Task: estimate the PBEsol result for Ta3MoC2 in P3m1.
Answer: ρλ figure of merit for basal-plane transport 17.56 10⁻¹⁶ Ω m², ρ × λ parallel to the c axis 15.73 10⁻¹⁶ Ω m², ν (Hill average) 0.273, aggregate compressional wave velocity V_P 5.829 km/s, polycrystalline transverse sound velocity 3.259 km/s and Θ_D (elastic) 456.3 K

When In (I4/mmm) is measured, the volume is 26.14 Å³/atom (diffraction).
Task: estimate the PET-OMAD-S (machine-learned potential) result for In in R-3m.
Answer: mean atomic volume 31.9 Å3/atom

In experiments on NbC (Fm-3m) at ambient pressure, the volume is 11.16 Å³/atom (diffraction).
Task: estimate the PBEsol result for rock-salt NbC in Fm-3m (at 1.5 GPa).
Answer: mean atomic volume 11.0 Å3/atom

Task: estimate the GFN1-xTB (tight binding) result for wurtzite Si0.5Ge0.5 in P6_3mc (+1.2% biaxial strain in the (0001) plane).
Answer: energy difference ΔE with respect to the unstrained lattice 3.308 meV atom⁻¹ and mean in-plane stress (negative in compression) 1.864 GPa

Q: What does GLLB-SC give for B2NP in P-4m2?
A: The electron band mass is 0.31 m₀.

In experiments on WIr (Pmma), a = 4.452, b = 2.76, c = 4.811 Å (diffraction, on the paper's own axes).
Q: What does PBEsol give for B19 WIr in Pmma?
A: The lattice parameter a is 4.441 Å, the cell parameter along the b axis is 2.756 Å, the unit-cell parameter c is 4.807 Å, the crystal density is 21.22 g/cc, the mean nearest-neighbour (NN) spacing is 2.712 Å and the d_min(W–first shell) is 2.712 Å.

Q: What does PBEsol give for NaCl-type LaP (at 6 GPa)?
A: The C44 is 29.73 GPa, the ν (Hill average) is 0.286, the aggregate compressional wave velocity V_P is 5.436 km/s, the polycrystalline transverse sound velocity is 2.975 km/s and the Θ_D (elastic) is 338.0 K.

Task: estimate the PET-OMAD-S (machine-learned potential) result for rock-salt HfC in Fm-3m (+3% uniaxial strain along [001], other dimensions held).
Answer: softest optical mode frequency at q = 0 (negative if unstable) 294.2 cm^-1